First-principles data

With r2SCAN, we obtain for Li3Tl2CuFe2Se6 in P2 a cell volume per atom of 23.4 Å^3/atom. With r2SCAN, we obtain for Cd1 Hg1 K1 in Pmna a density ρ of 6.19 g/cm3, a cohesive energy per atom of 0.99 eV per atom and a density of states at the Fermi level of 0.57 per eV per atom. With r2SCAN, we obtain for Ce1 N5 U4 in R-3m (remark: the crystal is unstable) an energy released on reaction with ice of 3.28 eV per molecule. Calculations on Ra2BaMoO6 in I4/m with r2SCAN yield a density ρ of 7.45 g/cm3 and a cohesive energy per atom of 5.49 eV per atom. In experiments on Cs1 F4 Mn1 (P4/nmm), the volume is 16.66 Å³/atom (diffraction). With r2SCAN+U, we obtain for Cs1 F4 Mn1 in P1 a cell volume per atom of 20.1 Å^3/atom. Calculations on O6 Ta2 Ti1 in P4$_2$/mnm with PBE yield a largest atomic magnetic moment of 0.67 μB, a saturation magnetization of 0.00 T, an absolute value of the spin polarization at E$_F$ of 0.0 % and an energy of the lowest non-ferromagnetic order relative to the ferromagnetic state of -20 meV per magnetic atom. Calculations on F6 Ge1 Pd1 in R-3 with HSE06 yield a net magnetization of 0.00 μB/atom. Calculations on CrN (chromium mononitride) in R-3m with r2SCAN yield a net magnetization of 0.00 μB/atom. Calculations on Br1 I1 Ni1 in I4/m with r2SCAN+rVV10 yield an enthalpy of formation of -0.46 eV per atom. Calculations on Br2 Nb1 Se2 in C2/m with r2SCAN+D4 yield a calculated electronic band gap of 1.14 eV. Calculations on As1 Hg1 Rb1 in P6$_3$/mmc with HSEsol yield a calculated electronic band gap of 0.00 eV. Calculations on CaPt4Zn2 in I4/mmm with r2SCAN yield a density ρ of 13.63 g/cm3, a signed distance to the hull of all other phases (positive above) of 232 meV per atom, a cohesive energy per atom of 4.53 eV per atom and a density of states at the Fermi level of 0.61 per eV per atom.